According to r2SCAN+rVV10, Sc2SbTe5 (P-3m1) has a computed least direct gap of 0.47 eV.
According to HSE, ordered Sr0.5Ca0.5S (R-3m) has a computed least direct gap of 4.11 eV.
At the HSE level, PO2 (P2_1/m) shows a computed least direct gap of 5.76 eV.
According to HSE, Sn2Cs4Ge7 (Fmm2) has a computed least direct gap of 1.92 eV, a computed band gap with spin-orbit coupling of 1.50 eV, a density of 4.14 g/cm³ and an energy above competing phases of 15 meV/atom.
As measured, HgCd4Te5 (alloy, F-43m) has a band gap of 1.05 eV (300 K, optical transmission). At the HSE06+D3 level, HgCd4Te5 (R3m) shows a computed least direct gap of 1.13 eV, a density of 6.38 g/cm³ and an energy above competing phases of 2 meV/atom.
At the HSE level, PbTcO3 (Imma) shows a computed least direct gap of 2.61 eV, a density of 9.37 g/cm³ and an energy above competing phases of 23 meV/atom.
Experimentally, AlAgTe2 (I-42d) has a band gap of 2.35 eV. Experimentally, AlAgTe2 (chalcopyrite, I-42d) has a band gap of 2.27 eV (direct). According to HSE, AlAgTe2 (Pmc2_1) has a computed least direct gap of 1.58 eV and a computed band gap with spin-orbit coupling of 1.44 eV.
At the HSE level, Ni3Pt2Cm4Hf5Ge4As2F10 (R3m) shows a computed least direct gap of 1.23 eV, a density of 10.65 g/cm³ and an energy above competing phases of 48 meV/atom.
According to r2SCAN+U, ZrNi3O5 (Pc) has a computed least direct gap of 3.53 eV.
According to HSE, IrBaRa2O6 (R-3) has a computed least direct gap of 2.13 eV.
According to HSE, Mg3Y2As2P2 (Pm) has a computed least direct gap of 1.46 eV and a computed band gap with spin-orbit coupling of 1.29 eV.
At the HSE level, GaCsO2 (I-42d) shows a computed least direct gap of 5.05 eV and a computed band gap with spin-orbit coupling of 5.03 eV.
At the HSE level, GaBiO3 (Pc) shows a computed least direct gap of 4.05 eV.
Experiment gives CuO (monoclinic, C2/c) a density of 6.4 g/cm³ (298 K). At the r2SCANh level, CuO (C2/c) shows a computed least direct gap of 2.45 eV, a density of 6.68 g/cm³ and an energy above competing phases of 46 meV/atom.
At the HSE06+D3 level, Ag3CuTeS (I213) shows a computed least direct gap of 1.18 eV, a computed band gap with spin-orbit coupling of 0.99 eV, a density of 7.76 g/cm³ and an energy above competing phases of 55 meV/atom.
According to r2SCAN+rVV10, Ge3As2Se3 (R-3m) has a computed least direct gap of 0.23 eV.
At the r2SCAN+rVV10 level, HfO7N2 (C2/c) shows a computed least direct gap of 3.01 eV.
At the r2SCAN+rVV10 level, Ga2CoSe3 (R-3m) shows a computed least direct gap of 0.42 eV.
At the r2SCANh level, CuCaLiS2 (P3m1) shows a computed least direct gap of 2.92 eV, a density of 3.30 g/cm³ and an energy above competing phases of -2 meV/atom.
According to r2SCAN+rVV10, TbTiTaN4 (Pnma) (remark: 4f levels left out) has a computed least direct gap of 0.94 eV.
At the r2SCAN+U level, Cu8Fe4Sc4Ti2O21 (P1) shows a computed least direct gap of 0.93 eV.
According to r²SCAN, Ga2Mg2O5 (C2/m) has a computed least direct gap of 3.42 eV.
According to HSE, Be2CaP2 (P-3m1) has a computed least direct gap of 2.18 eV.
When FeCuO2 (delafossite, R-3m) is measured, the density is 5.41 g/cm³. At the HSE level, FeCuO2 (Pmc2_1) shows a computed least direct gap of 1.90 eV, a density of 5.28 g/cm³ and an energy above competing phases of 106 meV/atom.